| Compound | Symmetry | System | Functional | Remark | Result | experimental value |
|---|---|---|---|---|---|---|
| trigonal K₂ReF₆ | No. 164 | - | GGA-PBEsol | - | VRH shear modulus G 13.79 GPa; E_Hill 35.90 GPa; elastic stiffness constant C11 55.03 GPa; elastic stiffness constant C12 21.03 GPa; elastic stiffness constant C13 20.17 GPa; elastic stiffness constant C33 41.83 GPa | - |
| trigonal Nb₁₀Pb₇ | No. 162 | -2.4% biaxial strain in the (0001) plane | GGA-PBEsol | - | V/N 20.4 A^3/atom | - |
| trigonal Mg₅BeS₃Se₃ | No. 156 | - | GGA-PBEsol | - | ΔEf -1.21 eV atom⁻¹ | - |
| Ba3SrPb2O8 | Amm2 | on the lattice of Ba3SrSn2O8 | LAK | - | calculated direct gap Eg,dir 2.204 eV | - |
| tetragonal Ga₃B₂P₂Sb₃ | No. 119 | - | SevenNet-l3i5 (machine-learned potential) | doubtful: it relaxed to a cell whose proportions differ from the given one's by over 8% | frequency of the lowest Γ-point optical mode (negative values denote imaginary frequencies) 45.64 cm^-1 | - |
| orthorhombic VWB₄ | No. 47 | - | r²SCAN | - | longest center-to-vertex distance in the W coordination polyhedron 2.362 Å | - |
| tetragonal WB | No. 141 | on the lattice of MnB | HISS | - | calculated band-gap energy 0.00 eV | unstrained WB (Cmcm): band gap 0 eV (a metal, no gap) |
| trigonal MgAl₂GeO₆ | No. 164 | -2.4% biaxial strain in the (0001) plane | HSE06+D3 | - | cell parameter a 2.878 Å; cell parameter along the c axis 14.24 Å; crystal density 4.014 g/cc; average nearest-neighbor distance 1.802 Å; minimum first-shell distance around Al 1.682 Å; longest center-to-vertex distance in the Al coordination polyhedron 1.776 Å | - |
| rhombohedral ordered Al₀.₂₅Ga₀.₇₅Sb₀.₅As₀.₅ | No. 160 | - | r²SCAN | - | ΔEf -0.34 eV atom⁻¹ | - |
| trigonal NbNi₂Pt₃Al₂ | No. 156 | - | vdW-DF-cx | doubtful: it includes the strain energy of another functional's geometry | ΔEf -0.54 eV atom⁻¹ | - |
| tetragonal ZrTa₂C₃ | No. 139 | +2.4% uniaxial strain along [100], other dimensions held | r²SCAN | - | average nearest-neighbor distance 2.241 Å; minimum first-shell distance around Ta 2.219 Å; longest center-to-vertex distance in the Ta coordination polyhedron 2.300 Å | - |
| monoclinic Cd₃Mg₄SSe₆ | No. 8 | - | MS0 | doubtful: it includes the strain energy of another functional's geometry | ΔEf -1.08 eV atom⁻¹ | - |
| Ti3Ge | Pm-3n | - | PET-OMat-S (machine-learned potential) | - | longitudinal acoustic velocity (polycrystalline average) 5.637 km s⁻¹; vt (polycrystal) 2.891 km s⁻¹; ΘD (elastic) 382.1 K | - |
| tetragonal Rh₃P₂ | No. 115 | - | optB86b-vdW | - | density of states N(E) averaged over approximately EF ± 0.2 eV 0.511 states/eV per atom | - |
| PdPtSe2O6 | P-1 | -1% uniaxial strain along [001] | r2SCAN+rVV10 | - | cell parameter a 3.949 Å; lattice parameter b 5.770 Å; cell parameter along the c axis 6.564 Å; crystal density 6.174 g/cc; average nearest-neighbor distance 1.788 Å; minimum first-shell distance around Pd 2.016 Å | - |
| monoclinic SnWSSe₃ | No. 6 | - | r2SCAN+rVV10 | - | density of states N(E) averaged over approximately EF ± 0.2 eV 0.230 states/eV per atom | - |
| rhombohedral Al4C3 | R-3m | +1.2% shear strain between [1-100] and [11-20] | r²SCAN | - | mh* (harmonic average over directions) 0.772 m_e; E_strained − E_unstrained 0.596 meV/atom; shear stress 1.390 GPa | - |
| cubic Li₂ZnTi₃O₈ | No. 198 | -0.8% biaxial strain in the (001) plane | GGA-PBEsol | - | V/N 10.2 A^3/atom | - |
| trigonal ordered Zr₀.₂Ti₀.₈Se₂ | No. 164 | at 1 GPa | r2SCAN+D3(BJ) | - | density of states N(E) averaged over approximately EF ± 0.4 eV 0.296 states/eV per atom | - |
| HgZn3S4 | Amm2 | Ima2 order | HSE | - | crystal density 5.095 g/cc; average nearest-neighbor distance 2.375 Å; cell parameter a 3.913 Å; lattice parameter b 7.856 Å; cell parameter along the c axis 11.13 Å | - |
| CaIn2O4 | I4/mmm | - | r²SCAN | - | cell parameter a 3.175 Å; cell parameter along the c axis 18.17 Å; crystal density 6.049 g/cc; average nearest-neighbor distance 2.132 Å | - |
| monoclinic In₂Se | No. 12 | +1.2% biaxial strain in the (100) plane | PET-OMAD-S (machine-learned potential) | - | V/N 26.3 A^3/atom | - |
| orthorhombic ZrTa₂Ti₃Ge₂Si | No. 38 | - | rSCAN | - | ΔEf -0.69 eV atom⁻¹ | - |
| AgBiTe2 | R3m | - | GGA-PBEsol | - | V/N 35.8 A^3/atom | AgBiTe2 (P-3m1): volume 29.89 Å³/atom (diffraction) |